Simulation summary

Q: What does r²SCAN+rVV10 give for Zn2GeSe4 (space group I-42m, No. 121)?
A: The formation energy per atom is -0.6 eV per atom.

In experiments on BaTiO3 (P4mm), the formation enthalpy is -1660 kJ/mol, or -3.441 eV/atom (298 K, Barin's thermochemical tables).
Q: What does r2SCAN meta-GGA give for BaTiO3 (space group P4bm, No. 100)?
A: The formation energy per atom is -3.4 eV per atom.

Experiment gives LaOCl (P4/nmm) a formation enthalpy of -1014 kJ/mol, or -3.502 eV/atom (powder, average of published experimental values).
Q: What does r2SCAN meta-GGA give for tetragonal LaOCl (space group P4/nmm)?
A: The formation energy per atom is -3.5 eV per atom.

Q: What does r2SCAN meta-GGA give for Cr2SeS (space group C222, No. 21)?
A: The formation energy per atom is -0.7 eV per atom.

Q: What does rev-vdW-DF2 give for InGa2Se3 (space group C2/m, No. 12)?
A: The formation energy per atom is -0.5 eV per atom.

Experimentally, Li2MnO3 (C2/m) has a formation enthalpy of -1230 kJ/mol (powder, quoted experimental value).
Task: estimate the r²SCAN+U result for layered Li2MnO3 (space group C2/m, No. 12).
Answer: formation energy per atom -2.2 eV per atom

Q: What does r²SCAN+rVV10 give for TlPt2S3 (space group P-3m1, No. 164)?
A: The formation energy per atom is -0.5 eV per atom.

Task: estimate the HSE06 hybrid DFT result for MgZnO2 (space group I41/amd, No. 141).
Answer: formation energy per atom -2.1 eV per atom